Computed values

LAK run on trigonal Li2PtC2 (P-3m1) finished: atomic volume = 14.0 Å³ per atom
PW91 run on rhombohedral NaBiTe2 (R-3m) finished: atomic volume = 33.7 Å³ per atom
PET-OMat-S (machine-learned potential) run on orthorhombic ordered FeTa0.5Nb0.5O4 (Imm2) (remark: not the ground state) finished: atomic volume = 11.6 Å³ per atom
LAK run on BiPO4 (Cmcm) finished: atomic volume = 13.6 Å³ per atom [experimental value: BiPO4 (P21/m): volume 13.44 Å³/atom (diffraction)]
DFT (r2SCAN) run on delafossite YCuO2 (R-3m), under 1.5 GPa finished: atomic volume = 15.2 Å³ per atom
SevenNet-0 (machine-learned potential) run on PdPtTe2 (P-3m1), at 2 GPa finished: atomic volume = 22.0 Å³ per atom
MACE-MPA-0 (machine-learned potential) run on hexagonal Na2AuNbO4 (P-6m2) finished: atomic volume = 15.7 Å³ per atom
PET-OMat-S (machine-learned potential) run on monoclinic Cs2HgCl4 (P21), -0.8% equibiaxial strain in (010) finished: atomic volume = 40.7 Å³ per atom [experimental value: unstrained Cs2HgCl4 (Pnma): volume 35.14 Å³/atom (diffraction)]
DFT-PBE run on trigonal SiNb2N3 (P-3m1), -1.2% equibiaxial strain in (0001) finished: atomic volume = 9.6 Å³ per atom
MACE-MPA-0 (machine-learned potential) run on monoclinic ordered Sn0.625Ge0.375 (Cm), Cm ordering, 38% unlike pairs finished: atomic volume = 31.0 Å³ per atom
DFT-PBEsol run on orthorhombic LiLaPbP2 (Pmmm) finished: atomic volume = 21.3 Å³ per atom
DFT-PBEsol run on monoclinic PdPtGeSi (Pm), under 5 GPa finished: atomic volume = 14.9 Å³ per atom